- PbCdSe₂ (R3̄m, no. 166): PET-OMat-S (machine-learned potential) (remark: without LO-TO splitting) highest optical phonon frequency at Γ 152 cm⁻¹
- PdAuSn (I4/mmm, no. 139): PBE (remark: without LO-TO splitting) highest optical phonon frequency at Γ 159 cm⁻¹
- HfTiCN (P3m1, no. 156): r2SCAN+D3(BJ)-ATM density of electronic states g(E) within roughly 0.2 eV on either side of the Fermi level 0.475 states/eV per atom, average Fermi velocity 3.581 10⁵ m/s
- zincblende zinc oxide, -3% isotropic strain within the (111) plane: PBE calculated band gap Eg 0.70 eV [experiment: unstrained ZnO (zinc blende, F-43m): band gap 3.27 eV]
- ScC₂ (P6/mmm, no. 191), in the ScB₂ lattice: r2SCAN mean nearest-neighbor separation 2.053 Å, mean distance d_avg of the 3 nearest atoms from the C site 1.815 Å
- VTaCP (P6̄m2, no. 187): PBEsol (remark: doubtful: the cell is unstable against strain in DFT) elastic constant C11 188.5 GPa, elastic constant C12 238.2 GPa, elastic constant C13 50.74 GPa, elastic constant C33 563.9 GPa, elastic constant C44 56.30 GPa
- MgZnO₂ (R3m, no. 160): LDA ΔEf -2.44 eV per atom
- epsilon-TiH2 (I4/mmm): PET-OMat-S (machine-learned potential) V/N 7.2 Å³ per atom [experiment: volume 7.25 Å³/atom (diffraction)]
- ZrSi2N3 (P-3m1): PBEsol bulk modulus B0 249 GPa
- Ga₂NAs (P4̄m2, no. 115): PBEsol calculated band gap Eg 0.00 eV
- AlNbC2 (P-6m2): PET-OMAD-S (machine-learned potential) V/N 10.7 Å³ per atom
- Heusler ScPd₂Sn: LDA (remark: without LO-TO splitting) highest optical phonon frequency at Γ 215 cm⁻¹